Calculated properties

r2SCAN+rVV10 predicts that C6H10MnN8O (No. 2) has a V/N of 9.6 A^3/atom. Experimentally, it has a volume of 10.19 Å³/atom (100 K, diffraction).
r2SCAN predicts that Ti5Sb3 (No. 62) has a V/N of 19.1 A^3/atom. In experiments on it, the volume is 19.00 Å³/atom (diffraction).
r2SCAN predicts that LiHfAu (P4/nmm) has a V/N of 17.7 A^3/atom.
r2SCAN gives TaFeP2 (No. 62) a V/N of 13.9 A^3/atom.
r2SCAN predicts that Li6CaBr8 (Fm-3m) has a V/N of 23.1 A^3/atom.
r2SCAN gives ZrCu2Zn (No. 194) a V/N of 15.1 A^3/atom. Experiment gives ZrCu2Zn (Fm-3m) a volume of 14.75 Å³/atom (diffraction).
r2SCAN gives La4AuAl3 (No. 123) a V/N of 27.4 A^3/atom.
r2SCAN predicts that Sc2AgGa2 (No. 127) has a V/N of 18.9 A^3/atom.
r2SCAN+U gives Sr5Ca3Mn3Ti5O24 (No. 1) a V/N of 11.3 A^3/atom.
r2SCAN gives Mg5Zr7 (Cm) a V/N of 22.9 A^3/atom.
r2SCAN gives BiSc2NpO8 (No. 65) a V/N of 13.3 A^3/atom.
r2SCAN predicts that Hf3Zn2Al3 (No. 63) has a V/N of 17.5 A^3/atom.
r2SCAN predicts that WPd2Pt2 (No. 12) has a V/N of 15.0 A^3/atom.
r2SCAN+rVV10 predicts that Rb3La2PuTe6 (C2/m) has a V/N of 39.8 A^3/atom.
r2SCAN predicts that Ca2TaIr4Si3 (No. 115) has a V/N of 17.5 A^3/atom.
r2SCAN gives ZrNbCu2Sn4 (No. 99) a V/N of 19.4 A^3/atom.
r2SCAN predicts that Y2Al3 (Immm) has a V/N of 22.8 A^3/atom.
r2SCAN gives CaCr4C4 (No. 87) a V/N of 10.8 A^3/atom.
r2SCAN+rVV10 gives K3TmBi2S6 (No. 12) a V/N of 26.1 A^3/atom.
r2SCAN gives V4RuRh3 (No. 26) a V/N of 13.5 A^3/atom.
r2SCAN+rVV10 gives AuInS2 (No. 49) a V/N of 23.8 A^3/atom.
r2SCAN predicts that Sr4AgSn8 (Pmm2) has a V/N of 31.4 A^3/atom.
r2SCAN predicts that Y2Fe17N3 (P63/mmc) has a V/N of 12.4 A^3/atom.
r2SCAN predicts that NiZnGa4 (No. 124) has a V/N of 15.3 A^3/atom.
r2SCAN gives La4Ag2Au3 (No. 12) a V/N of 26.3 A^3/atom.
r2SCAN gives LaTa2N4 (Cmcm) a V/N of 12.4 A^3/atom.
r2SCAN gives Sc2MgTiO (No. 123) a V/N of 16.9 A^3/atom.
r2SCAN predicts that ScRh6Sn4 (No. 187) has a V/N of 17.8 A^3/atom.
r2SCAN+rVV10 predicts that C11H20N2O2 (Pc) has a V/N of 8.4 A^3/atom.
r2SCAN gives Ba2PtNpO6 (C2/m) a V/N of 16.3 A^3/atom.
r2SCAN+U gives Fe(H2PO4)3 (No. 167) a V/N of 12.2 A^3/atom.
r2SCAN+U+rVV10 predicts that NaLi2TiBr6 (No. 1) has a V/N of 24.9 A^3/atom.